Calculated properties

DFT (PBEsol) gives hafnium tin carbide (HfSn₂C₃) (space group P3m1) a volume of 16 Å³/atom.
DFT (r2SCAN) gives AlAsO₄ (space group Cmmm) a volume of 9 Å³/atom. Experiment gives AlAsO4 (P3121) a volume of 13.66 Å³/atom (diffraction).
DFT (PBEsol) gives Sc6InGa2S3 (space group C2/m) a volume of 19 Å³/atom.
HISS predicts that cobalt palladium silicide (CoPdSi₂) (space group Pmc2₁) has a volume of 13 Å³/atom.
optPBE-vdW gives Mo₂PtCo intermetallic (space group Pmm2) a volume of 14 Å³/atom.
hybrid DFT (HSE06) predicts that InGa₄P₂As₃ (space group R3m) (+2.4% (0001) biaxial strain) has a volume of 24 Å³/atom.
hybrid DFT (HSE06) predicts that MgCdZnTeSe₂ (space group C2) has a volume of 28 Å³/atom.
DFT (PBEsol) gives Nb₂Pt intermetallic (space group I4/mcm) (+1.6% (001) biaxial strain) a volume of 18 Å³/atom.
DFT (PBEsol) gives CuAg intermetallic (space group P6/mmm) a volume of 16 Å³/atom.
DFT (PBEsol) gives BaCa2Mg (space group P4/mmm) a volume of 40 Å³/atom.
hybrid DFT (HSE06) gives sodium bismuth zirconium oxide (NaBiZr₂O₆) (space group R3) a volume of 14 Å³/atom.
r2SCAN+rVV10 predicts that c-BP (uniaxial strain ∥ [001]: -2.4%) has a volume of 11 Å³/atom. As measured, unstrained BP (F-43m) has a volume of 11.68 Å³/atom (diffraction).
AM05 gives Sc₂IrNi₃ intermetallic (space group R3̄m) a volume of 14 Å³/atom.
hybrid DFT (HSE06) predicts that Sc₂Co₃Ir intermetallic (space group R3̄m) has a volume of 14 Å³/atom.
HISS predicts that sodium ruthenium fluoride (NaRuF₆) (space group R3̄) (remark: doubtful: it relaxed to a cell whose proportions differ from the given one's by over 8%) has a volume of 17 Å³/atom.
LAK predicts that MoPt₄ intermetallic (space group I4/m) has a volume of 16 Å³/atom.
DFT (r2SCAN) predicts that bixbyite Ga₂O₃ has a volume of 10 Å³/atom. As measured, Ga2O3 (C2/m) has a volume of 10.44 Å³/atom (273 K, diffraction).
DFT (r2SCAN) gives SnZrSe4 (space group I-4) a volume of 33 Å³/atom.
DFT (PBEsol) gives Cd₂BeSeTe₂ (space group Imm2) a volume of 28 Å³/atom.
DFT (r2SCAN) predicts that lithium cadmium lead bromide (Li₂CdPbBr₆) (space group R3) has a volume of 28 Å³/atom.
DFT (r2SCAN) predicts that potassium niobium fluoride (K₂NbF₄) (space group I4/mmm) has a volume of 17 Å³/atom.
HISS gives Ba₂MgInZn₂Ga₄ (space group C222) a volume of 24 Å³/atom.
DFT-LDA predicts that SrMgSbH (space group P3m1) has a volume of 22 Å³/atom.
optB88-vdW gives tetragonal YSi₂ a volume of 19 Å³/atom. Experimentally, YSi2 (P6/mmm) has a volume of 17.53 Å³/atom (diffraction).